First-principles data

crystal  symmetry  measured  functional  cell volume per atom [A^3/atom]
RuBe2  P-62m  -  r2SCAN  10.5
CaTiTaVCo2RuSb4  R3m  -  r2SCAN  19.9
DyHS  P63/mmc  -  r²SCAN+rVV10  14.8
Hg4Ga2Te6IBr  Pm  -  r²SCAN+rVV10  34.4
Nb12RhGe3  Fm-3  -  r2SCAN  17.0
Zr3Co  Pnma  Zr3Co (Cmcm): volume 19.83 Å³/atom (diffraction)  r2SCAN  20.1
CaBi6S4  P-3m1  -  r2SCAN  30.3
LiCoSiO4  Imma  -  r²SCAN+U  8.6
BaPb2F6  P-3m1  -  r²SCAN+rVV10  17.9
Pt2Cu5Ge  Pbam  -  r2SCAN  12.9
TlScS2  P63/mmc  -  r2SCAN  23.2
MnFeNi6  P-6m2  -  r2SCAN  11.0
PdPb2Bi2  P4/nmm  -  optB86b-vdW  27.1
Cd(IO3)2 (cadmium iodate)  P21/c  Cd(IO3)2 (P212121): volume 15.86 Å³/atom (diffraction)  r²SCAN+rVV10  14.5
Ag2Cr3Hf4Si3O24  R32  -  r2SCAN  15.3
Pd5Zn2In2  P-3m1  -  r2SCAN  15.7
Pb2TiO6  P42/mnm  -  r²SCAN+U  12.8
Rb2AuAl5Sb6  P-4m2  -  r2SCAN  32.0
CsPaO3  R-3  -  HSE06  22.0
Ag3PTe4  Pmn21  -  r²SCAN+rVV10  29.7
HgI2 (mercuric iodide)  Cmce  HgI2 (P42/nmc): volume 39.46 Å³/atom (diffraction)  HSE06+D3  38.6
GeSi2  R-3m  -  r2SCAN  20.9
PbBi8Sb4As3  R3m  -  r²SCAN+rVV10  31.6
Ac2PdHg  Fm-3m  -  r2SCAN  30.1
L11 PtCu  R-3m  -  r2SCAN  13.6
HgZnSi2As4  I-42m  -  r2SCAN  22.7
SrPo3  C2/m  -  r2SCAN  42.4
CsRb2Ag2GaSeS3  P21/c  -  r²SCAN+rVV10  31.2
Ti2V5C4N3  R-3m  -  r2SCAN  9.1
Ba3Nb4O12  Im-3m  -  r²SCAN+rVV10  13.9
LaIr2B2  Fddd  -  SCAN  15.1
Pt3As2Se9  P31m  -  r²SCAN+D4  24.4